TaIr (space group P4/mmm), +1.5% uniaxial strain along [100] by r2SCAN → lowest zone-centre optic mode frequency (negative when imaginary) 121.2 1/cm
Au2Sn (space group Cmc21) by PET-OMat-S (machine-learned potential) → ΔEf -0.11 eV/atom
CdInNO (space group Pmc21) by r2SCAN (remark: without LO-TO splitting) → highest phonon wavenumber at q = 0 (without LO–TO splitting) 600 1/cm
NaBiSe2 (space group R3m) by r²SCAN-L → average volume per atom 27.4 Å³ per atom
SrAl2Te4 (space group I422), -1.5% (001) biaxial strain by ωB97X → computed smallest direct gap 6.590 eV
Ga4AlAs2N3 (space group P1) by HSE06 (remark: doubtful) → harmonic average of the effective mass of holes over crystal directions 1.359 m0
NiCuIn (space group Amm2) by HSE06 → Debye characteristic temperature from elastic data 305.4 K
TaNbBi2 (space group Pmm2), +1% biaxial strain in the (010) plane by PBEsol → average volume per atom 22.5 Å³ per atom
BaIr2BP (space group I4mm) by SevenNet-l3i5 (machine-learned potential) → ΔEf -0.74 eV/atom
Ti4MoCu3 (space group P4/mmm) by PBEsol (remark: without LO-TO splitting) → highest phonon wavenumber at q = 0 (without LO–TO splitting) 285 1/cm
CdZnGe2Bi4 (space group I-4), -1.5% biaxial strain in the (001) plane by MACE-MPA-0 (machine-learned potential) → average volume per atom 33.7 Å³ per atom
Y2CuPt (space group Fm-3m) by PBEsol → average volume per atom 20.3 Å³ per atom
Ti3Cu (space group Pm-3n), on the lattice of Ti3Au by HISS+SOC → lowest zone-centre optic mode frequency (negative when imaginary) 123.5 1/cm
ferroelectric LiNbO3 (space group R3c), -0.5% (0001) biaxial strain by r2SCAN → unit cell dimension a 5.112 angstrom, cell parameter along the c axis 13.93 angstrom, volumetric mass density 4.674 g/cc, mean nearest-neighbour (NN) spacing 1.909 angstrom, shortest bond length from O to its first coordination sphere 1.877 angstrom, distance from oxygen to the furthest atom in its first coordination sphere 2.233 angstrom; vs expt.: unstrained LiNbO3 (R3c): a = 5.15, c = 13.865 Å (diffraction); unstrained LiNbO3 (trigonal, R3c): density = 4.64 g/cm³ (X-ray density)
CaCuPtSi2 (space group I-4m2), +2.4% biaxial strain parallel to (001), zero out-of-plane strain by PET-OMAD-S (machine-learned potential) → E(ε) − E(0) 12.78 meV per atom, mean in-plane stress σ∥ (positive = tensile) 4.961 GPa
InAl3N2As2 (space group P3m1), at 10 GPa by HISS → computed VBM–CBM gap 0.00 eV
Sc2Ni2Si (space group Immm), -2.25% (001) biaxial strain by r2SCAN → electronic density of states near the Fermi level (within about 0.2 eV) 0.757 states/eV per atom, E(ε) − E(0) 13.29 meV per atom, mean in-plane stress σ∥ (positive = tensile) -6.379 GPa
Cs4TlICl4 (space group I4/m) by PBEsol → harmonic average of the effective mass of holes over crystal directions 0.537 m0, VRH shear modulus G 6.19 GPa, polycrystalline Young's modulus (Hill) 16.14 GPa, highest phonon frequency at q = 0 for the cell used in the calculation 131.4 1/cm, mixing enthalpy with respect to I4 Cs4TlCl5 and I4 Cs4TlI5 10.13 meV per atom, Hill-averaged Poisson ratio 0.304
HfNi2Cu (space group I-4m2) by HSE12s → electronic density of states near the Fermi level (within about 0.2 eV) 0.204 states/eV per atom, Fermi velocity averaged over the Fermi surface 7.931 10⁵ m/s
InBiS2 (space group P2/c) by r2SCAN → electronic density of states near the Fermi level (within about 0.2 eV) 0.123 states/eV per atom
Lu2TeSeH2 (space group P-6m2), 2/2 SL by TM → computed VBM–CBM gap 1.30 eV
Sr2Nb2O7 (space group C2/m) by PBEsol → VRH shear modulus G 23.44 GPa, polycrystalline Young's modulus (Hill) 64.30 GPa, Hill-averaged Poisson ratio 0.371, polycrystalline longitudinal elastic wave velocity vl 5.309 km s⁻¹, shear sound speed (polycrystalline) 2.400 km s⁻¹
Mg2Sc2Pt3 (space group R-3m) by r2SCAN → bulk resistivity at room temperature 16.1 micro-ohm cm
Cu2HgSiSTe2Se (space group Cm) by HSE06 → average volume per atom 24.8 Å³ per atom
wurtzite ZnS (space group P63mc) by PET-OMat-S (machine-learned potential) → average volume per atom 20.2 Å³ per atom; vs expt.: volume = 19.81 Å³/atom (diffraction)
MgSnO3 (space group C2/m) by HSE06 → computed VBM–CBM gap 3.88 eV; vs expt.: MgSnO3 (phase not stated): optical gap = 3.38 eV (film, direct allowed, spray-deposited from 1:1 Mg:Sn solution, annealed at 500 C, Tauc plot)
Y2LaNi (space group P4mm) by PET-OMat-S (machine-learned potential) → ΔEf -0.12 eV/atom
Hg3Zn3Se4Te2 (space group Cm) by r2SCAN → ΔEf -0.45 eV/atom
PbPO2Br (space group I4mm) by TASK → computed smallest direct gap 1.891 eV
Ta3Nb2Rh (space group P4/mmm) by r2SCAN → average volume per atom 17.3 Å³ per atom
BaIrGe2 (space group R-3m) by HSE06 → average volume per atom 22.9 Å³ per atom
ordered Mg0.2Cd0.8Te (space group R3m) by LDA → harmonic average of the effective mass of holes over crystal directions 0.182 m0